First-principles data

tetragonal Sn2HfTiO6 (space group P4/mmm) by r2SCAN -> theoretical smallest direct gap 1.380 eV
Li2TaNbO6 (space group C2), +3.6% uniaxial strain along [010], other dimensions held by HSE06@PBE -> theoretical smallest direct gap 5.764 eV
monoclinic Ga3InO6 (space group Cm), at 5 GPa by PBE -> theoretical smallest direct gap 1.972 eV; vs measured: In0.5Ga1.5O3 (alloy, monoclinic beta-Ga2O3 type (dominant), C2/m): band gap 4.55 eV (film)
rhombohedral SnAl2HfO6 (space group R3) by mBJ -> theoretical smallest direct gap 3.674 eV
rhombohedral LiAlO2 (space group R3m) by HSE06@PBE -> theoretical smallest direct gap 7.062 eV
rhombohedral ScZnInO4 (space group R3m) by PBE0 -> theoretical smallest direct gap 4.228 eV
Ge9Si (space group R3m), +2.4% biaxial strain in the (0001) plane, other dimensions held by GFN1-xTB (tight binding) (remark: doubtful: the gap is so narrow that the bands may be crossed or inverted) -> theoretical smallest direct gap 0.055 eV
zinc blende InP (space group F-43m) by GW (G₀W₀@PBEsol) -> theoretical smallest direct gap 1.168 eV; vs measured: band gap 1.35 eV (300 K)
tetragonal HfO2 (space group P4_2/nmc), -1% uniaxial strain along [001] by PBE0@PBE -> theoretical smallest direct gap 7.234 eV; vs measured: unstrained HfO2 (phase not stated): smallest direct gap 5.9 eV
tetragonal K2BrCl (space group P4/mmm) by GW (G₀W₀@LDA) -> theoretical smallest direct gap 6.866 eV
rhombohedral K4BeP2 (space group R-3m) by PBEsol -> theoretical smallest direct gap 1.222 eV
HfZrO4, nanosheet, -1% uniaxial strain in its plane, at right angles to a shortest lattice vector by GLLB-SC -> theoretical smallest direct gap 7.879 eV